Simulation summary

Experiment gives GaAlO3 (alloy, R-3c) a band gap of 6.45 eV (film, XPS energy-loss onset). r2SCANh gives monoclinic GaAlO3 [C2/m] a theoretical smallest valence-to-conduction band separation at the same k-point of 5.08 eV, a theoretical fundamental gap including spin–orbit effects of 5.01 eV, a mass density of 4.93 g/cm^3 and a decomposition energy (negative if stable) of 3 meV atom⁻¹.